DFT results

formula, space group, method, atomic volume [Å3/atom], measured
Hf₂SnN, "R3m, No. 160", r²SCAN, 17, -
YPtZnAl₂, "I4mm, No. 107", r²SCAN, 18, -
VRuP₂, "Pmc2₁, No. 26", r²SCAN, 13, -
C₁₉H₁₄N₂O₃, "P1̄, No. 2", r2SCAN+rVV10, 9, -
CoTi5N6, C2/m, r²SCAN, 9, -
La₄CuGe₈, "Pmm2, No. 25", r²SCAN, 24, -
Sc₃Co₂In₄, "P6̄, No. 174", r²SCAN, 19, -
CuCo3(PO4)4, Pm, r2SCAN+U, 11, -
HfZr2Ir3, Immm, r²SCAN, 18, -
K₂PuBr₄Cl₂, "C2/m, No. 12", r2SCAN+rVV10, 32, -
KCeMnTe₃, "Cmcm, No. 63", r2SCAN+rVV10, 35, -
Tb2PtAl6Si4, R-3m, r²SCAN, 19, "volume = 19.55 Å³/atom (293 K, diffraction)"
Pd5HgS, P4/mmm, r²SCAN, 16, -
CsKFeCl4, P21, r2SCAN+U+rVV10, 30, -
Ba₄BiSbO₈, "Cmmm, No. 65", r²SCAN, 18, -
Sc₅Ag₃, "P6₃/mcm, No. 193", r²SCAN, 21, -